Simulation summary

Formula	Space group	System	Functional	Remark	Cell volume per atom [Å³/atom]	observed
Hf3Sr4O10	I4/mmm	(110) plane strained biaxially by +0.5%	DFT-PBEsol	-	14	-
silane	I-43m	-	PET-OMat-S+D3(BJ) (machine-learned potential)	-	13	-
indium	I4/mmm	-	PET-OMAD-S (machine-learned potential)	doubtful	26	volume = 26.14 Å³/atom (diffraction)
HgLi2SiSe3Te	Cm	-	MACE-MPA-0 (machine-learned potential)	-	26	-
zinc tin antimonide	I-42d	(110) plane strained biaxially by -3%	DFT (LDA)	-	29	-
CuInSn2O6	R3	-	MACE-MPA-0 (machine-learned potential)	-	13	-
Pt4MgCa2Ge3	P-4m2	(110) plane strained biaxially by -1%	DFT-r2SCAN	-	19	-
Nb5CN4	R-3m	-	SevenNet-0 (machine-learned potential)	-	11	-